Computed values

According to DFT-PBE, Ni5Al3 (Cmmm) (remark: doubtful: the k-mesh, or the interpolation on it, may be too coarse) has a D(E) averaged from about 0.2 eV below to about 0.2 eV above EF of 0.473 states/eV per atom.
According to DFT-PBEsol, GaP (R-3m) (-0.75% biaxial strain in the (0001) plane) has a mean atomic volume of 19.9 Å³ per atom. Experiment gives unstrained GaP (F-43m) a volume of 20.24 Å³/atom (diffraction).
According to HSE06@PBE, HfSiO4 (P2_1) has a theoretical Eg of 6.34 eV. As measured, HfSiO4 (amorphous) has a band gap of 6.0 eV.
At the MACE-MPA-0 (machine-learned potential) level, Ba3GeTe4 (Pm-3m) shows a mean atomic volume of 40.7 Å³ per atom.
According to DFT (r2SCAN), tetragonal PbTiO3 has a direction-averaged hole mass mh (harmonic mean) of 0.505 m0.
At the vdW-DF2 level, AlN (Fm-3m) shows a polycrystalline Poisson's ratio ν (Hill average) of 0.171, a longitudinal sound speed in the polycrystalline material of 11.11 km/s, a S-wave velocity of the polycrystalline material of 6.997 km/s and a θD from elastic constants of 1103 K. In experiments on AlN (P63mc), the Poisson's ratio is 0.25 (ceramic, 298 K), the longitudinal speed of sound is 10.92 km/s (single crystal, average of measured single-crystal elastic constants) and the Debye temperature is 966 K (single crystal, from elastic constants, average of measured single-crystal elastic constants). In experiments on AlN (wurtzite, P63mc), the transverse speed of sound is 6333 m/s, or 6.333 km/s.
According to DFT-PBE, NaYBi (I4/mmm) (-3% biaxial strain in the (001) plane) has a lattice parameter a of 4.354 Å, a lattice parameter c of 17.83 Å, a crystallographic density Dx of 6.304 g/cc, a mean distance to the closest neighbouring atom of 3.120 Å, a d_min(Bi–first shell) of 3.140 Å and a longest Bi bond length in the first coordination shell of 3.361 Å.
At the DFT-PBE level, HfWN2 (P4/mmm) shows a mean atomic volume of 10.9 Å³ per atom.
At the DFT-PBE level, Na6CrAs4 (P63mc) shows a mean atomic volume of 24.8 Å³ per atom.
According to RPBE, ScSi2NbO8 (I-4m2) (on the lattice of LuSi2NbO8) has a direction-averaged hole mass mh (harmonic mean) of 2.398 m0.
At the DFT-PBEsol level, a 2D form of NbOBrI (+1.5% biaxial strain in its plane) shows a theoretical Eg of 0.79 eV.
According to DFT-PBEsol, PtPd5Ge2Si (Pm) has a D(E) averaged from about 0.2 eV below to about 0.2 eV above EF of 0.221 states/eV per atom.
At the DFT-PBE level, Na2CoRuO4 (C2/m) (+0.8% biaxial strain in the (100) plane) shows a mean atomic volume of 10.9 Å³ per atom.
According to DFT-PBE, ScSr2VO6 (P4/mmm) has a mean atomic volume of 12.8 Å³ per atom.
At the rSCAN level, B2 NiMn shows a D(E) averaged from about 0.2 eV below to about 0.2 eV above EF of 0.543 states/eV per atom, an avg. Fermi velocity vF of 4.524 10⁵ m/s, a spin polarisation near the Fermi level of -44.43 % and a largest local spin magnetic moment μ_spin of 3.765 Bohr magnetons.
According to DFT-PBE, a sheet of WMoS6 (remark: doubtful) has a workfunction of 5.16 eV.
According to r²SCAN+D3(BJ), Hg2AsI (R3m) (remark: doubtful: it includes the strain energy of another functional's geometry) has a heat of formation of -0.16 eV atom⁻¹.
According to DFT-PBE, trigonal K1.5Na0.5CrO4 (-3% uniaxial strain along [0001]) (remark: without LO-TO splitting) has a maximum zone-center phonon frequency (no LO-TO splitting) of 971 cm-1. Experiment gives unstrained K1.5Na0.5CrO4 (P-3m1) a highest zone-centre phonon of 943.5 cm⁻¹ (powder, 297 K, infrared absorption).
At the DFT-PBEsol level, RuNiSi2 (P4/mmm) shows a compression modulus of 239 GPa.
According to DFT (r2SCAN), CaLaCoO4 (P2_12_12_1) has a largest local spin magnetic moment μ_spin of 1.760 Bohr magnetons.
According to DFT-PBEsol, ScYAl2O6 (R32) has a direction-averaged hole mass mh (harmonic mean) of 0.924 m0.
At the DFT (LDA) level, wurtzite MgTe (P6_3mc) (+2% uniaxial strain along [1-100]) shows a direction-averaged hole mass mh (harmonic mean) of 0.428 m0 and a uniaxial stress (tension positive) of 0.737 GPa.
At the SevenNet-l3i5 (machine-learned potential) level, MgZrRuZn (F-43m) shows a mean atomic volume of 17.1 Å³ per atom.
According to WC, EuBi3 (P4/mmm) (-0.75% biaxial strain in the (001) plane) has a D(E) averaged from about 0.4 eV below to about 0.4 eV above EF of 1.107 states/eV per atom and a largest local spin magnetic moment μ_spin of 6.745 Bohr magnetons.
At the optB86b-vdW level, W5Ge3 (P6_3/mcm) (+1% biaxial strain in the (10-10) plane) shows a D(E) averaged from about 0.4 eV below to about 0.4 eV above EF of 0.706 states/eV per atom.
At the PET-OMAD-S (machine-learned potential) level, VNb2CN2 (P3m1) shows a compression modulus of 290 GPa.
At the GFN1-xTB (tight binding) level, ordered W0.5Mo0.5S0.25Se1.75 (P3m1) (-2.4% biaxial strain in the (0001) plane) shows an electron effective mass m* of 0.99 m0.
According to PBE+U, Hf2TiSiO8 (I-4m2) has an electron effective mass m* of 2.10 m0.
According to DFT-PBEsol, a sheet of PbFI (-0.75% biaxial strain in its plane) has an energy difference ΔE with respect to the unstrained lattice of 0.921 meV atom⁻¹ and a mean in-plane 2D stress (positive = tensile) of -0.458 N/m.
According to DFT-PBEsol, Au2GeCO (Amm2) has a mean atomic volume of 14.3 Å³ per atom.
According to DFT-PBE, GeSi2 (P3m1) has a mean atomic volume of 21.5 Å³ per atom.
At the DFT (LDA) level, hexagonal GaTe (P6_3/mmc) shows a lowest Γ-point phonon frequency excluding acoustic modes (imaginary reported as negative) of 18.46 cm-1.